Simulation summary

Crystal & Space group & Case & Theory & Volume per atom [Å³ per atom] & experiment \\
\hline
monoclinic TaNbSe$_{5}$ & P2/m & - & DFT (LDA) & 27 & - \\
orthorhombic WRu$_{4}$Ir & Amm2 & uniaxial strain ε = -1.2% along [100] & PET-OMat-S (machine-learned potential) & 14 & - \\
hcp cobalt & - & -4.5% isotropic strain within the (0001) plane & MEAM (force field) & 10 & unstrained Co (P63/mmc): volume 11.07 Å³/atom (diffraction) \\
orthorhombic ZrWSi$_{2}$ & Pmmm & under 9 GPa & DFT (PBEsol) & 15 & - \\
trigonal ordered ZnS$_{0.5}$Se$_{0.5}$ & P3m1 & +1.5% isotropic strain within the (0001) plane & RPBE & 23 & - \\
tetragonal potassium hexachlorostannate & - & uniaxial strain ε = +3% along [001] & DFT (PBE) & 30 & unstrained K2SnCl6 (P4/mnc): volume 27.61 Å³/atom (diffraction) \\
monoclinic Au$_{3}$Ag$_{3}$Sn$_{2}$ & Pm & - & PET-OMat-S (machine-learned potential) & 20 & - \\
tetragonal Fe$_{2}$Co$_{3}$Pt$_{3}$ & P4mm & uniaxial strain ε = -1% along [100] & EAM (force field) & 12 & - \\
hexagonal B$_{2}$NP & P$\bar{6}$m2 & under 4 GPa & DFT (LDA) & 11 & - \\
rhombohedral Fe$_{2}$CoPd & R$\bar{3}$m & - & PET-OMat-S (machine-learned potential) & 13 & - \\
monoclinic Ta$_{3}$VO$_{10}$ & Pm & +0.8% isotropic strain within the (001) plane & DFT (r2SCAN) & 14 & - \\
cubic nickel disilicide (NiSi$_{2}$) & Fm$\bar{3}$m & - & DFT (r2SCAN) & 13 & volume 13.17 Å³/atom (diffraction) \\
BiGeSbTe4 & C2/m & under biaxial strain of -1% in the (001) plane & PET-OMat-S (machine-learned potential) & 31 & - \\
trigonal Pb$_{2}$SbBr & P3m1 & - & RPBE & 42 & - \\
β-silicon nitride & - & - & GFN1-xTB (tight binding) & 11 & volume 10.39 Å³/atom (200 K, diffraction) \\
BiSbBr & Cm & - & DFT (LDA) & 31 & - \\
tetragonal mercury dihydride (HgH$_{2}$) & P4$_{2}$/mnm & - & DFT (LDA) & 13 & - \\
Cu2AlN2I & I-4m2 & - & DFT (PBE) & 14 & - \\
trigonal TaNbN & P3m1 & - & PET-OMAD-S (machine-learned potential) & 13 & - \\
TiNbO4 & Cmmm & - & DFT (PBEsol) & 11 & - \\
orthorhombic MnCoNi$_{2}$B$_{2}$ & Fmm2 & - & rVV10 & 9 & - \\
orthorhombic magnesium selenate (MgSeO$_{4}$) & Cmcm & +1.5% isotropic strain within the (001) plane & DFT (PBE) & 13 & - \\
VMoN2 & P3m1 & P3m1 order with 19% unlike pairs & DFT (PBEsol) & 9 & - \\
hexagonal ordered InGa$_{0.5}$Al$_{0.5}$S$_{3}$ & P$\bar{6}$m2 & under 1 GPa & PET-MAD-S 1.6+D3(BJ) (machine-learned potential) & 20 & - \\